Ta-Pt compound Ta5Pt (C2/m), -0.75% biaxial strain in the (100) plane by optB88-vdW -> atomic volume 17.5 Å^3/atom
Zn-Al compound ZnAl (R-3m) by r²SCAN+D3(BJ)-ATM -> atomic volume 15.0 Å^3/atom
Al2AgO3Cl (Cm) by PBEsol -> atomic volume 14.4 Å^3/atom
NaCl-type CdSe, +2.4% biaxial strain in the (110) plane by vdW-DF-cx -> atomic volume 23.4 Å^3/atom [expt.: unstrained CdSe (P63mc): volume 28.05 Å³/atom (diffraction)]
PtSnS2Se2 (C2/m) by LDA -> atomic volume 21.7 Å^3/atom
Mg-Ru-Al compound MgRu2Al3 (P4/mmm) by PBEsol -> atomic volume 14.7 Å^3/atom
Pd5SbGe (P4/mmm) by PBEsol -> atomic volume 15.9 Å^3/atom
KHS (P2_1/m), -1.2% biaxial strain in the (001) plane by BEEF-vdW -> atomic volume 24.4 Å^3/atom
Cu3RbSSe (P3m1) by rev-vdW-DF2 -> atomic volume 25.5 Å^3/atom
KSeS7 (Cm) by r²SCAN+D3(BJ) -> atomic volume 26.7 Å^3/atom
CaSiTeO6 (P-6c2), +4.5% uniaxial strain along [0001] by SevenNet-0 (machine-learned potential) -> atomic volume 12.7 Å^3/atom
Al3GaAs3Sb (Cm), -1% biaxial strain in the (100) plane by WC -> atomic volume 24.3 Å^3/atom
Cu2STe (I-42d) by LDA (remark: doubtful: it relaxed to a cell whose proportions differ from the given one's by over 8%) -> atomic volume 19.7 Å^3/atom
orthorhombic tridymite (SiO2) (C222_1), at 3 GPa by PBEsol -> atomic volume 13.4 Å^3/atom [expt.: SiO2 (C2221) at ambient pressure: volume 15.08 Å³/atom (diffraction)]
magnesium iron hydride Mg2FeH6 (Fm-3m), at 20 GPa by PBEsol -> atomic volume 6.0 Å^3/atom [expt.: Mg2FeH6 (Fm-3m) at ambient pressure: volume 7.38 Å³/atom (diffraction)]
strontium iridium germanide SrIr2Ge2 (I4/mmm) by optPBE-vdW -> atomic volume 19.6 Å^3/atom
niobium cadmium carbide Nb2CdC (P6_3/mmc) by rSCAN -> atomic volume 15.7 Å^3/atom
La3O2S (P-3m1) by PBEsol -> atomic volume 18.9 Å^3/atom
lithium scandium carbide LiScC (F-43m), -2% uniaxial strain along [111] by PET-OMat-S (machine-learned potential) -> atomic volume 12.5 Å^3/atom
AlB3As4 (R3m), at 10 GPa by AM05 -> atomic volume 14.5 Å^3/atom
iron gold fluoride FeAuF6 (R-3), +1.6% biaxial strain in the (10-10) plane by MACE-MPA-0 (machine-learned potential) -> atomic volume 14.9 Å^3/atom
BaPt2P4 (Immm) by r2SCAN -> atomic volume 19.9 Å^3/atom
Si3As4 (P-43m) by rev-vdW-DF2 -> atomic volume 22.1 Å^3/atom
cadmium vanadium telluride CdV2Te4 (C2/m) by HSE12 -> atomic volume 26.5 Å^3/atom